Simulation summary

| compound | symmetry | case | theory | remark | result | lab value |
|---|---|---|---|---|---|---|
| CaNi5Zn7 | Imm2 | - | r²SCAN | - | bulk modulus B0 121 GPa | - |
| Na₂Mo₃Te₃O₁₆ | C2 | - | HSE06 | - | computed lowest direct bandgap 3.69 eV; bandgap calculated with spin–orbit coupling (SOC) 3.52 eV | band gap = 2.95 eV |
| NaLiSe | Pnma | substitutional arsenic on the selenium site | the study of a defect (r2SCAN+rVV10, against HSE06's band edges) | - | defect formation energy at mid-gap under the most favorable growth conditions 0.55 eV | - |
| K3TaTe2Se2 | Fmm2 | - | r2SCAN+rVV10 | - | bulk modulus B0 17 GPa | - |
| MnP-type NiSi | - | isolated Cu impurity | r²SCAN | - | E_sol(Cu) 0.52 eV; heat of solution of copper at its solubility limit 0.59 eV; ΔV per Cu atom 2.3 Å³ | - |
| (101̄0)-oriented Ti₂GaC MAX phase surface | - | - | the study of adsorption in HSE06 (starting from r2SCAN's structures) | - | Cl adsorption energy (HSE06) -2.17 eV | - |
| VTeSe | P3m1 | - | r2SCAN+rVV10 | the magnetic order is undecided | maximum magnetic moment on an individual atom 1.40 μ_B; μ0M 0.21 T; absolute DOS spin polarization at EF 79 %; E(lowest non-FM order) − E(FM) 0.0 meV per magnetic atom | - |
| Na2ZnGeS4 | I-4 | - | r2SCAN+rVV10 | - | elongation ratio of the Wulff shape 1.07; ECS flatness 1; energy of formation for a particle 5 nanometres in size -0.887 eV per atom; area fraction of {001} facets in the Wulff shape 2.6 % | - |
| GaGeSe₃ | P3̄1m | neutral selenium vacancy | r2SCAN+rVV10 | - | change in total cell magnetization due to one vacancy 0.00 μ_B | - |
| C54 TiGe₂ | Fddd | - | r2SCAN+rVV10 | - | bulk modulus B0 126 GPa | - |
| Cd3BeS4 | I-42m | - | HSE06+D3 | - | computed lowest direct bandgap 2.82 eV; bandgap calculated with spin–orbit coupling (SOC) 2.80 eV; calculated density 4.64 g/cc; formation energy ΔEcp relative to the most competing phases 28 meV/atom | - |
| BaCu2O2 | I41/amd | - | HSE06 | - | computed band gap 2.60 eV | - |